Benchmark for BaAgP3O9 (P212121)

Volume: calculated: DFT (r2SCAN) 14.49 Å³/atom; r2SCAN+rVV10 14.05 Å³/atom | lab: 14.38 Å³/atom (diffraction)